Calculated properties

* Sr₂ZrPbO₆ (P4/mmm): PBE lowest optical phonon at the zone centre (negative if imaginary) -89.87 cm⁻¹
* Sc₂GaN₃ (I4/mmm), uniaxially strained by -3.6% along [001]: PBEsol lowest optical phonon at the zone centre (negative if imaginary) -88.66 cm⁻¹
* NaAsSSe (R3m): PET-OMAD-S+D3(BJ) (machine-learned potential) lowest optical phonon at the zone centre (negative if imaginary) 78.22 cm⁻¹
* BiSbS₃, 2D sheet, same cell size and shape as BiSbSe₃: PBE lowest optical phonon at the zone centre (negative if imaginary) 35.59 cm⁻¹
* InGa₄P₅ (I-4m2): PET-OMAD-S+D3(BJ) (machine-learned potential) lowest optical phonon at the zone centre (negative if imaginary) 56.82 cm⁻¹
* WVN₂ (P4/mmm): SevenNet-l3i5 (machine-learned potential) lowest optical phonon at the zone centre (negative if imaginary) -288.9 cm⁻¹
* cubic perovskite RbZnF3 (Pm-3m), +0.75% shear strain between [110] and [001]: PBEsol lowest optical phonon at the zone centre (negative if imaginary) 115.2 cm⁻¹, mean electronic relative permittivity 2.545, long-wavelength refractive index (mean over directions) 1.595; vs lab value: unstrained RbZnF3 (Pm-3m): refractive index 1.508 (powder, at 589 nm, grain immersion)
* Zn₂STe (P3m1): r2SCAN lowest optical phonon at the zone centre (negative if imaginary) 53.19 cm⁻¹